CuCd2GaS4 (I-42m), -1.2% (100) biaxial strain / hybrid DFT (HSE06) / theoretical band-gap energy: 1.79 eV
Ga8Te2Se3S3 (Cm) / r2SCAN+D3(BJ) / theoretical band-gap energy: 1.30 eV
Ba2BiTaO6 (Pmm2) / HSE06@PBE / theoretical band-gap energy: 2.94 eV [measured: Ba2BiTaO6 (R-3): band gap 3.2 eV (film, 40 nm, optical absorption)]
Pd3Al (Pm-3m) / WC / theoretical band-gap energy: 0.00 eV
RbLiNb2O6 (R32), constrained to the KLiNb2O6 lattice / DFT-PBE / theoretical band-gap energy: 1.82 eV
NaBaZrBiO6 (F-43m), -1.2% biaxial strain in the (001) plane / HSE06@PBE / theoretical band-gap energy: 3.04 eV
K2WO4 (C2/m), -0.8% (001) biaxial strain / DFT-PBE / theoretical band-gap energy: 4.72 eV
Fe3Co2Ni7 (P-4m2) / DFT (r2SCAN) / theoretical band-gap energy: 0.00 eV
Zn2SSe (P-4m2), +1.6% (110) biaxial strain / hybrid DFT (HSE06) / theoretical band-gap energy: 2.51 eV
hexagonal LaCl3, -1.6% (0001) biaxial strain / DFT-PBEsol / theoretical band-gap energy: 4.07 eV [measured: unstrained LaCl3 (P63/m): optical gap 6.53 eV (10 K, luminescence excitation spectrum)]
Pb3SSeTe (I4mm) / RPBE / theoretical band-gap energy: 0.88 eV
TaTiN2 (P-6m2) / DFT-PBEsol / theoretical band-gap energy: 0.00 eV
Cs5Sr2As3 (I4/mmm), -0.75% (100) biaxial strain / HSE06@PBE / theoretical band-gap energy: 0.73 eV
FeSi-type OsSi (P213) / GLLB-SC / theoretical band-gap energy: 0.69 eV [measured: band gap 0.34 eV (cubic)]
CsKGe2Br6 (Pm) / HSE06@PBE / theoretical band-gap energy: 3.91 eV
MnNiAgCd (P4mm), constrained to the MnNiAgGa lattice / LAK / theoretical band-gap energy: 0.00 eV
BaCaZrTiO6 (F-43m) / hybrid DFT (HSE06) / theoretical band-gap energy: 3.89 eV
Al3PAs2 (P3m1), constrained to the Ga3PAs2 lattice / hybrid DFT (HSE06) / theoretical band-gap energy: 2.11 eV
GeSc2Te4, sheet / PBEsol+SOC / theoretical band-gap energy: 0.00 eV
WMoS3Te (P3m1), sheared by +1.5% between the [1-100] and [0001] axes / PBE+D3(BJ) / theoretical band-gap energy: 0.50 eV
tetragonal BaTiO3 / hybrid DFT (HSE06) / theoretical band-gap energy: 3.23 eV [measured: band gap 3.3 eV (n-type)]
CSiO4 (I-4) / HSEsol / theoretical band-gap energy: 8.79 eV
HfS2 (P63mc) / HSE06@PBE / theoretical band-gap energy: 1.86 eV [measured: HfS2 (1T octahedral layered, P-3m1): band gap 1.96 eV]
O3-NaCoO2 / DFT-PBEsol / theoretical band-gap energy: 0.83 eV